Computed values

Crystal, Symmetry, experiment, Functional, Result
CuZnW2O8, P1, -, HSE06 hybrid DFT, electronic part of the relative permittivity (εel) 4.70; optical index n 2.17; linear birefringence 0.206; reflectance in the transparent region below the gap 0.136; electronic polarisability 17.5 Å³ per formula unit
NbOCl3, "P-42_1m, no. 113", -, r2SCAN and r2SCAN+rVV10, electronic part of the relative permittivity (εel) 3.85; phonon contribution to the static permittivity 3.09; optical index n 1.96; linear birefringence 0.086; reflectance in the transparent region below the gap 0.106; electronic polarisability 13.3 Å³ per formula unit
MgGaON, "Pca2_1, no. 29", -, HSE06 hybrid DFT, electronic part of the relative permittivity (εel) 3.85; optical index n 1.96; linear birefringence 0.100; reflectance in the transparent region below the gap 0.106; electronic polarisability 5.45 Å³ per formula unit
Tl2SiF6, "Fm-3m, no. 225", "refractive index 1.546 (powder, at 589 nm, grain immersion in white light)", r2SCAN meta-GGA, electronic part of the relative permittivity (εel) 2.54; phonon contribution to the static permittivity 9.67; optical index n 1.59; linear birefringence 0.000; reflectance in the transparent region below the gap 0.052; electronic polarisability 12.2 Å³ per formula unit